Computed values

silicon dioxide (SiO2) (I41/amd) by DFT (r2SCAN) (remark: doubtful: it includes the strain energy of another functional's geometry) -> relative energy vs. the P6222 polymorph 200.1 meV atom⁻¹
IPZr (P3m1) by PBE+D3(BJ) -> bulk modulus B 33 GPa
AlO2Tl (Fd-3m) by DFT (r2SCAN) -> mean atomic volume 16 A^3/atom [lab value: AlO2Tl (R-3m): volume 14.90 Å³/atom (diffraction)]
BaHfO6SrTi (Pmm2), -4.5% (001) biaxial strain by B3LYP -> calculated smallest direct gap 4.838 eV
Ta2W2CN3 (Imm2), +2.4% uniaxial strain along [100], other dimensions held by DFT (r2SCAN) -> calculated band-gap energy 0.0 eV
Ge2MgO4Sn (P4mm), under 6 GPa by GLLB-SC -> calculated band-gap energy 2.3 eV
ordered Ba0.5Ca0.5F2 (P4/mmm), +3% (001) biaxial strain by MACE-MPA-0 (machine-learned potential) -> mean atomic volume 18 A^3/atom
Ge3La2Si3Zn (Amm2) by revPBE -> electronic density of states near the Fermi level (within about 0.2 eV) 0.317 states/eV per atom
tungsten(IV) selenide (WSe2), atomically thin sheet by DFT-PBE -> unit-cell parameter a 3.322 angstrom, nearest-neighbor distance averaged over all atoms 2.550 angstrom, thickness d from the bottommost to the topmost atom 3.361 angstrom, smallest first-neighbour distance of selenium 2.550 angstrom, longest center-to-vertex distance in the Se coordination polyhedron 2.550 angstrom
SeSnTe3W (P3m1), under 3 GPa by rev-vdW-DF2 -> mean atomic volume 25 A^3/atom
FeMnSb (P4/nmm), at the lattice parameters of MnFeAs by DFT-PBEsol -> nearest-neighbor distance averaged over all atoms 2.391 angstrom, average Sb-site bond length (9 nearest neighbors) 2.584 angstrom
A15 Ti3Hg (Pm-3n) by rSCAN -> electronic density of states near the Fermi level (within about 0.2 eV) 0.768 states/eV per atom
Cd2FN (R-3m) by WC -> mean atomic volume 14 A^3/atom
Cd2CuMn (P4/mmm), -1.2% (001) biaxial strain by DFT-PBE -> magnetization M 0.9 μ_B/atom
BeHg2MgS4 (P3m1) by MACE-MPA-0+D3(BJ) (machine-learned potential) (remark: without LO-TO splitting) -> highest optical phonon frequency at Γ 580 cm-1
Na4AsBr (I4/mmm), -1% biaxial strain in the (001) plane by SCAN (remark: without LO-TO splitting) -> highest optical phonon frequency at Γ 219 cm-1
Au3PdSn4 (P2/m), under uniaxial strain of -2% in the [100] direction by DFT-PBE -> longest center-to-vertex distance in the Au coordination polyhedron 2.976 angstrom, mean lateral strain ε_lat 0.640 %
zirconium orthosilicate (ZrSiO4) (Cmmm) by PBEsol+U -> mean atomic volume 10 A^3/atom [lab value: ZrSiO4 (I41/amd): volume 10.97 Å³/atom (diffraction)]
GeMoNb2Si5 (Cm) by PET-OMat-S (machine-learned potential) -> G_Hill 124.2 GPa, E_Hill 298.9 GPa
Sr2HfSnO6 (P4/m) by CHGNet 0.3.0+D3(BJ) (machine-learned potential) -> mean atomic volume 14 A^3/atom
antifluorite dilithium telluride, under 1 GPa by PW91 -> hole eff. mass (directional harmonic avg.) 0.459 m_e
Cs2FeCdC6N6 (Fm-3m) by hybrid DFT (HSE06) -> calculated band-gap energy 5.6 eV
strontium selenogallate (SrGa2Se4) (Cccm), +1.2% (010) biaxial strain by DFT (r2SCAN) -> mean atomic volume 28 A^3/atom
LiS6SbTi2 (R3), under uniaxial strain of +0.75% in the [0001] direction by DFT-PBE -> mean atomic volume 20 A^3/atom
WMoO2S2 (P-6m2), at 6 GPa by PBE+D3(BJ) (remark: without LO-TO splitting) -> highest optical phonon frequency at Γ 684 cm-1
Ag8O6V (P63cm) by PBE+U -> magnetization M 0.0 μ_B/atom
matlockite-type bismuthyl bromide by PBE+D3(BJ) -> single-crystal elastic constant C33 26.10 GPa, single-crystal elastic constant C44 20.71 GPa, Hill-averaged Poisson ratio 0.234
Al4Ga4NP7 (Cm), shear strain of +3.6% between the [001] and [010] directions by DFT-PBE -> energy relative to the unstrained structure 3.492 meV atom⁻¹, τ_shear 1.602 GPa
Bi2Pb2Se5 (P-3m1) by hybrid DFT (HSE06) -> calculated band-gap energy 0.9 eV
Ba2O6SnTi (Pmm2), under 6 GPa by revPBE (remark: doubtful) -> hole eff. mass (directional harmonic avg.) 1.121 m_e
MnZn (Pm-3m) by DFT (r2SCAN) (remark: not the ground state; doubtful) -> G_Hill 43.35 GPa, E_Hill 112.4 GPa, single-crystal elastic constant C11 109.3 GPa, single-crystal elastic constant C12 83.50 GPa, single-crystal elastic constant C44 91.57 GPa, Hill-averaged Poisson ratio 0.297
TiSiP2O (Cc) by DFT-PBEsol -> average P-site bond length (3 nearest neighbors) 2.348 angstrom